Simulation summary

With MACE-MPA-0 (machine-learned potential), we obtain for PdNiO2 (R-3m) (-0.5% biaxial strain in the (0001) plane) a volume per atom of 11.3 Å3/atom.
With HSE, we obtain for chalcopyrite AgAlS2 (No. 122) (P = 1.5 GPa) a computed minimum direct energy gap of 2.919 eV. Measurements on AgAlS2 (chalcopyrite, I-42d) at ambient pressure find a band gap of 3.13 eV.
Calculations on rhombohedral InScO2 (No. 166) with MACE-MPA-0 (machine-learned potential) yield a volume per atom of 15.9 Å3/atom.
Calculations on trigonal Zn2SCl2 (No. 164) with DFT-LDA yield a computed electronic band gap of 1.29 eV.
With PET-MAD-S 1.6+D3(BJ) (machine-learned potential), we obtain for O3-NaCoO2 (R-3m) a κl,avg (300 K) of 44.13 W/(m K), a basal-plane (⊥ c) lattice thermal conductivity at room temperature of 58.30 W/(m K), a c-axis lattice thermal conductivity at room temperature of 15.79 W/(m K) and a κl,avg (300 K, no isotope scattering) of 44.16 W/(m K). In the lab, it shows a thermal conductivity of 37 W/(m K) (in the basal plane, 300 K).
Calculations on trigonal LaYCu2O4 (No. 164) with AM05 (remark: doubtful) yield a hole effective mass (harmonic mean over directions) of 2.247 m0.
Calculations on RbAgC2 (P4/mmm) with GGA-PBEsol yield a lowest optical phonon frequency at Γ (imaginary shown as negative) of 41.30 cm-1, an average electronic part of the relative permittivity of 3.373, a long-wavelength index of refraction (isotropic average) of 1.837 and a Δn (ne − no) of 0.502.
With r²SCAN, we obtain for trigonal ScAl5N6 (No. 156) ((0001) biaxial strain, ε = +3%) a volume per atom of 11.4 Å3/atom.